We ran HSE06+D3(BJ) on GeP (Cmc2_1, orthorhombic) and found that its calculated band gap E_g is 1.38 eV. Measurements on GeP (C2/m) find a band gap of 0.9 eV.